Q: What does PBE give for a neutral Sn-on-Si antisite (site 11 of 11) in Sn3Ge2Si11 (Cm) (48-atom cell, from the pure elements)?
A: The defect formation energy is 0.01 eV.

Task: estimate the PBEsol result for the (11-20) facet of In$_4$GaP$_5$ (R3m, no. 160) (8.2 Å slab).
Answer: electron affinity 4.00 eV

Q: What does PW91 give for the (010) facet of WGeSi (Cmcm, no. 63) (12.1 Å slab)?
A: The density of states within about 0.2 eV of the Fermi level is 0.491 states/eV per atom.

Q: What does rev-vdW-DF2 give for ZnCl$_2$ (R-3m, no. 166)?
A: The volume is 21.2 Å³ per atom.
Measurements on ZnCl2 (P21/c) find a volume of 25.33 Å³/atom (diffraction).

Q: What does r2SCAN give for the (010) surface of FeB4 (Pnnm) (10.5 Å film) (remark: doubtful: it includes the strain energy of another functional's geometry)?
A: The surface energy is 3.70 J/m².

Task: estimate the LDA result for the (110) facet of bcc Fe (Im-3m, no. 229) (9.9 Å slab) (remark: doubtful: it includes the strain energy of another functional's geometry).
Answer: surface energy 3.33 J/m²
In experiments on Fe (δ, Im-3m), the mean surface energy is 2.08 J/m² (solid at melting point).

Task: estimate the r2SCAN result for C49 ZrSi$_2$.
Answer: density of states within about 0.2 eV of the Fermi level 0.197 states/eV per atom

Task: estimate the PBE result for the (100) surface of TaMnSi4 (C2/m) (7.8 Å film).
Answer: surface energy 1.49 J/m²

Task: estimate the PBEsol result for the neutral tellurium vacancy (V$_{\mathrm{Te}}$) in PdPtSTe (Pmm2, no. 25) (32-atom host supercell, chemical potentials taken from the elemental phases).
Answer: defect formation energy 3.08 eV

Task: estimate the r2SCAN result for the (110) facet of IrCoCdSi (P4mm, no. 99) (8.0 Å slab) (remark: doubtful: it includes the strain energy of another functional's geometry).
Answer: surface energy 1.62 J/m²

Q: What does r2SCAN give for the (0001) surface of corundum-type In2O3 (R-3c) (9.7 Å film)?
A: The electron affinity is 4.63 eV.
In the lab, In2O3 (Ia-3) shows an electron affinity of 4.45 eV.

Q: What does HSE06 give for CrZn$_3$As$_2$Cl$_2$ (Cmm2, no. 35)?
A: The largest spin moment on one atom is 3.493 μB.

Q: What does r2SCAN give for MgCr2O4 (Fd-3m) (remark: not the ground state)?
A: The hole mass (harmonic mean over directions) is 2.690 m_e and the largest spin moment on one atom is 2.891 μB.
In experiments on it, the ordered moment is 2.2 μB (spinel, for Cr).

Task: estimate the PBEsol result for the (010) facet of Nb$_2$AsP (Imm2, no. 44) (3.4 Å slab).
Answer: ionization potential 4.92 eV

Task: estimate the SevenNet-l3i5 (machine-learned potential) result for NbNO (I4$_1$md, no. 109).
Answer: volume 13.6 Å³ per atom
In experiments on NbNO (P21/c), the volume is 10.65 Å³/atom (diffraction).

Task: estimate the PBEsol result for the (10-10) facet of Sc$_2$AlN$_3$ (P-3m1, no. 164) (8.1 Å slab) (remark: doubtful: it includes the strain energy of another functional's geometry).
Answer: surface energy 3.14 J/m²

Task: estimate the PET-OMat-S (machine-learned potential) result for IrPd$_3$ (P-3m1, no. 164).
Answer: volume 15.0 Å³ per atom

Task: estimate the PBE+U result for phosphorus incorporated on the sulfur sublattice (P$_{\mathrm{S}}$) in pyrite FeS$_2$ (P doping level: 12.5%).
Answer: net spin moment of the cell 6.963 μB and largest spin moment on one atom 2.305 μB

Task: estimate the PBE result for PdTe2 (Pa-3).
Answer: energy of formation -0.30 eV per atom
Measurements on PdTe2 (P-3m1) find a formation enthalpy of -75.75 kJ/mol (298.15 K, solution calorimetry).

Q: What does r2SCAN give for Ag$_2$CuAl$_2$ (Immm, no. 71)?
A: The density of states within about 0.4 eV of the Fermi level is 0.298 states/eV per atom.

Q: What does PET-OMAD-S (machine-learned potential) give for neutral zinc on the palladium site (Zn$_{\mathrm{Pd}}$) (site 2 of 2) in Pd$_6$ZnPb (P4/mmm, no. 123) (32-atom host supercell, chemical potentials taken from the elemental phases)?
A: The defect formation energy is -0.84 eV.

Task: estimate the r2SCAN result for indium incorporated on the aluminum sublattice (In$_{\mathrm{Al}}$) in ScAlO$_3$ (R32, no. 155) (substituted fraction x = 1/8).
Answer: theoretical widest gap near the Fermi level 4.768 eV and theoretical gap between filled and empty levels 4.768 eV

Task: estimate the LDA result for Hf$_2$Ge (I4/mcm, no. 140) (ε$_{biaxial}$ = -2%, strain plane (001)).
Answer: density of states within about 0.4 eV of the Fermi level 0.497 states/eV per atom

Q: What does LDA+U give for a 2D sheet of FeOCl (Pmmn, no. 59) (1 monolayer)?
A: The net moment is 1.67 μB per atom.

Q: What does LDA give for the (010) facet of PdS$_2$ (Pbca, no. 61) (5.6 Å slab)?
A: The mean distance to the nearest neighbour is 2.150 Å, the distance between the film's outermost nuclei is 4.302 Å and the shortest distance between two atoms is 2.092 Å.

Task: estimate the SevenNet-l3i5 (machine-learned potential) result for a neutral O interstitial in Cu2O (Pn-3m) (24-atom cell, O-rich).
Answer: defect formation energy 0.01 eV

Task: estimate the PBE result for HfZrCN (P3m1, no. 156).
Answer: lattice constant a 3.218 Å, lattice constant c 5.540 Å, density 9.882 g/cm³, mean distance to the nearest neighbour 2.306 Å and mean distance from Hf to its 6 nearest neighbours 2.308 Å

Task: estimate the PBEsol result for neutral ruthenium on the iridium site (Ru$_{\mathrm{Ir}}$) in TiRuIrAl (P4mm, no. 99) (32-atom host supercell, chemical potentials taken from the elemental phases).
Answer: defect formation energy 0.02 eV

Q: What does r2SCAN0 give for Ti substituting for Bi in BiSbSe2Te (R3m) (1 in 7)?
A: The theoretical gap between filled and empty levels is 1.178 eV, the net spin moment of the cell is 1 μB and the largest spin moment on one atom is 0.048 μB.

Q: What does PBE+D3(BJ) give for ZrMoS3Te (P3m1)?
A: The lattice constant a is 3.321 Å and the lattice constant c is 12.82 Å.

Task: estimate the PBE+D3 result for lithium incorporated on the tin sublattice (Li$_{\mathrm{Sn}}$) in B1 SnC (substituted fraction x = 1/16) (remark: doubtful: it includes the strain energy of another functional's geometry).
Answer: substitution energy -0.17 eV

Q: What does PBE give for GeSnSi4N8 (Pm)?
A: The theoretical band gap is 2.64 eV.